* Sc2Cu3Al5 (Cmc21), (111) surface: r²SCAN surface energy σ 1.6 J m-2
* Ca4MnO5 (C2/m): PBEsol+U, on the structure from r2SCAN+U high-frequency dielectric constant 4.04
* Sr2IrO4 (I4/mmm): r²SCAN (remark: the magnetic order is undecided) magnetic moment 0.1 Bohr magnetons per atom [measured: Sr2IrO4 (K2NiF4 type): saturation moment per atom 0.02 μB (in a saturating field, weak ferromagnetism of canted antiferromagnet, isothermal magnetisation)]
* D022 HfGa3 (I4/mmm): r²SCAN G 83 GPa, elastic modulus (E) 200 GPa
* SrTiN2 (P4/nmm), share: 14: PBE0 with 14% exact exchange PBE0 bandgap (14% HF exchange) 1.78 eV [measured: band gap 1.63 eV (polycrystal, optical absorption edge)]
* Al2SnO4F2 (Pnma), temperature: 300: HSE06 largest principal value of the lattice thermal conductivity tensor at 300 K (HSE06, phonon BTE) 9.16 W m-1 K-1, isotopically pure mean κL at 300 K (HSE06, BTE) 8.78 W m-1 K-1, four-phonon scattering fraction for heat-carrying phonons at 300 K (BTE, HSE06) 2.7 %, cutoff MFP giving half of the total lattice thermal conductivity at 300 K by the BTE with the HSE06 hybrid functional 46.1 nm, lattice thermal conductivity κa at 300 K (Boltzmann transport, HSE06 hybrid functional) 8.44 W m-1 K-1, HSE06-BTE κl ∥ b at 300 K 9.16 W m-1 K-1
* BeSnAsP (Cc): HISS HISS-predicted energy gap 1.66 eV, computed smallest vertical gap relative to the band gap Eg, both from HISS 0.14 eV
* L12 MnPt3 (Pm-3m): r²SCAN G 94 GPa, elastic modulus (E) 247 GPa
* IrTe2 (P-3m1): r2SCAN+D4 density 10.14 g/cc, E_compound − E_competing phases 38 meV atom⁻¹, total DOS at the Fermi energy 0.57 per eV per atom [measured: density 10.3 g/cm³ (X-ray density)]
* Bi2Fe4O9 (Pbam), (100) surface: r2SCAN+U surface energy σ 0.9 J m-2
* Mn3Al5 (I4/mmm): r²SCAN principal plasma energy ratio ħω_p,mid/ħω_p,max 1, solar absorption efficiency of a flat surface 42 %, T_vis (daylight, 200 nm thick film) 0.00 %, Q_LSP (−ε′/ε″) at 555 nm 0.04, reflectivity R(λ = 555 nm) 57 %, polarization-dependent reflectance difference (555 nm) 15 points
* GeAsTe2 (P4/mmm): r2SCAN+rVV10 plasma frequency along the a axis 7.72 eV, ħω_p,b 7.94 eV, ħω_p,c 7.94 eV, maximum plasma frequency over all directions 7.94 eV
* Hf2Ga3 (Fdd2): r2SCAN, from the Fermi surface average plasma frequency ωp 3.53 eV
* MgZn2Te3 (Imm2), temperature: 900, bands: hse06, doping: 20: Boltzmann transport at a constant relaxation time (r2SCAN's bands fitted to HSE06's, with spin-orbit coupling) Seebeck coefficient at 900 K and a hole concentration of 10²⁰ cm⁻³ in the constant relaxation time approximation 245 uV/K, transport effective mass of holes for p = 10²⁰ cm⁻³ at 900 K 0.67 m_0, p-type Fermi surface complexity factor Nv*K* at 10²⁰ cm⁻³ and 900 K 1.8, peak thermoelectric power factor (PF) for holes at 900 K with a constant relaxation time of 10 fs 33.5 μW/(cm K²), (S²σ)_max for hole doping along the highest-PF axis (CRTA, τ = 10 fs, T = 900 K) 35.6 μW/(cm K²), p-type PF_best/PF_worst at 900 K and the optimal doping for the best axis 1.1
* CaScRh2 (P4/mmm): r²SCAN r2SCAN resistivity of a square wire of width 8 nm at 300 K, including any spin-orbit correction 10.6 μΩ cm, electron Drude lifetime τD at T = 300 K from r2SCAN, with spin–orbit correction if any 41.9 fs, phonon contribution to the resistivity at 77 K from Ziman's formula with the r2SCAN functional and any spin-orbit coupling (SOC) correction 0.57 μΩ cm, plasma frequency (r2SCAN, with any SOC correction) 5.80 eV, (1/ρ)(dρ/dT) of the phonon-limited resistivity at 300 K in r2SCAN with any SOC correction 0.360 % per K, ratio of the resistivity along the least conductive direction to that along the most conductive 1.09
* Cu2ZnMnTe4 (I-42m): r²SCAN magnetic moment 0.4 Bohr magnetons per atom
* BaTe3 (P-42_1m): r²SCAN lattice thermal conductivity along the most conductive direction at 300 K (BTE, r2SCAN) 0.69 W m-1 K-1
* SmAgO2 (R-3m): r²SCAN density 6.80 g/cc, E_compound − E_competing phases 13 meV atom⁻¹
* La2ZrO5 (Pnma), temperature: 300: r²SCAN lattice thermal conductivity along the most conductive direction at 300 K (BTE, r2SCAN) 7.30 W m-1 K-1, mean κ_lat at 300 K with no phonon–isotope scattering (r2SCAN phonon BTE) 4.85 W m-1 K-1, 4-phonon to total scattering rate ratio for heat-carrying modes (phonon BTE, r2SCAN, 300 K) 4.4 %, thermal-conductivity-weighted median phonon mean free path at 300 K from r2SCAN BTE calculations 62.9 nm, lattice thermal conductivity κa at 300 K from r2SCAN BTE calculations 3.61 W m-1 K-1, phonon thermal conductivity along b at 300 K from r²SCAN Boltzmann transport calculations 7.30 W m-1 K-1
* Sr3Pd3In (Cmcm): r²SCAN computed bandgap energy 0.0 eV
* ScPt2Al (Fm-3m): r²SCAN density 12.00 g/cc, E_compound − E_competing phases 82 meV atom⁻¹, cohesive energy 5.92 eV atom⁻¹, total DOS at the Fermi energy 0.42 per eV per atom
* Mn5Ga2Si(116) surface (I4/mmm): r²SCAN surface energy σ 1.6 J m-2
* Sm2MnTiO6 (P2_1/c): Boltzmann equation in r2SCAN+U (remark: without scattering by spins) ratio of κph along the most conductive direction to that along the least conductive (300 K, Boltzmann equation, r²SCAN+U) 1.12, r2SCAN+U BTE phonon thermal conductivity κph in the direction of poorest heat conduction at 300 K 3.63 W m-1 K-1, average lattice thermal conductivity at 300 K (r2SCAN+U) 3.82 W m-1 K-1
* CuAl2Se4 (I-4): LDA magnetic moment 0.0 Bohr magnetons per atom
* CoPd2(015) surface (Immm): r²SCAN workfunction 4.6 eV
* SrPrCoO4 (I4mm): HSE06 (remark: 4f levels left out) computed direct band gap 3.00 eV
* NaBaSbSe3 (P2_1/c): a photodiode's simulation (drift-diffusion, with HSE06's gap and AMSET on r2SCAN's bands) photodiode cut-off frequency 0.98 GHz, bandwidth-efficiency product (BEP) 0.98 GHz, saturation photocurrent density 52.7 A/cm², QE at 355 nm 100 %
* La2SiP (Cmcm): r2SCAN+rVV10 density 5.16 g/cc, E_compound − E_competing phases 14 meV atom⁻¹, cohesive energy 5.51 eV atom⁻¹, total DOS at the Fermi energy 0.42 per eV per atom
* Li4Fe3Ti3Sn2O16 (Cm): r2SCAN+U atomic volume 11 Å³ per atom
* TlSrCl3 (Cmcm): HSE06 with spin-orbit coupling where it matters, over all directions electron band mass 0.65 m_0
* TaMnCo4 (F-43m): r²SCAN E_form -0.2 eV atom⁻¹
* SrZr(BO3)2 (R-3), temperature: 300: Boltzmann equation in the hybrid HSE06 orientationally averaged κph at T = 300 K from the BTE with HSE06 force constants 4.71 W m-1 K-1, lowest directional lattice thermal conductivity at 300 K from the Boltzmann transport equation with HSE06 3.52 W m-1 K-1, lattice thermal conductivity anisotropy ratio κ_max/κ_min at 300 K (BTE, HSE06) 1.51, average phonon linewidth-to-frequency ratio at 300 K from the Boltzmann transport equation with HSE06 2.15 %, off-diagonal share of the lattice thermal conductivity at 300 K in an HSE06 BTE calculation 5.87 %